Computed values

Measurements on Rb2Te (phase not stated) find a band gap of 3.3 eV. According to HSE06, antifluorite Rb2Te (space group Fm-3m) has a theoretical band gap of 2.63 eV.
According to PBE, Zr6CN3 (space group R3, No. 146) (-4.5% (0001) biaxial strain, out-of-plane dimension fixed) has a theoretical band gap of 0.00 eV.
At the HSE06@PBE level, AlGa3B4N4P4 (space group P-6m2, No. 187) (biaxially strained by +3% in the (0001) plane) (remark: doubtful: the k-points may have missed a band edge, or a crossing of bands) shows a theoretical band gap of 0.63 eV.
At the LDA level, CaTiO2Se (space group P4/mmm) shows a theoretical band gap of 0.79 eV.
When unstrained CsI (B2 (CsCl-type), Pm-3m) is measured, the band gap is 6.3 eV. At the SCAN level, B2 CsI (biaxially strained by -2.4% in the (110) plane) shows a theoretical band gap of 4.49 eV.
At the GW (G0W0 from PBE) level, SiSn (space group F-43m, No. 216) shows a theoretical band gap of 0.85 eV.
According to PBEsol, TaW2Mo (space group P2/m, No. 10) (biaxially strained by +2.25% in the (001) plane) has a theoretical band gap of 0.00 eV.
In the lab, In3Al2P5 (alloy, P63mc) shows a band gap of 2.23 eV (nanostructure, 300 K, photoluminescence). According to HSE06, In3Al2P5 (space group I-4m2, No. 119) has a theoretical band gap of 2.07 eV.
At the rev-vdW-DF2 level, Ga4TeSe3 (space group P-3m1) (+6.75% shear strain between [11-20] and [0001]) shows a theoretical band gap of 0.38 eV.
According to AM05, ZrTiS4 (space group Pmmn, No. 59) has a theoretical band gap of 0.55 eV.
According to PBE+D3(BJ), In3AlAs4 (space group Pmm2, No. 25) has a theoretical band gap of 0.00 eV.
At the PBE0@PBE level, YLuTa2O8 (space group C2, No. 5) shows a theoretical band gap of 6.72 eV.